DFT results

Ba₂CuO₂Cl in #160 | r2SCAN+rVV10 (remark: without LO-TO splitting) | top zone-centre optical mode 659 cm^-1
Li₂MgGeO₄ in #7 | r²SCAN (remark: without LO-TO splitting) | top zone-centre optical mode 767 cm^-1
Be₃OF₄ in #38 | r²SCAN (remark: without LO-TO splitting) | top zone-centre optical mode 938 cm^-1
HfSiO4 in I41/amd | r²SCAN (remark: without LO-TO splitting) | top zone-centre optical mode 1026 cm^-1 [measured: highest zone-centre phonon = 1018 cm⁻¹ (Raman spectroscopy)]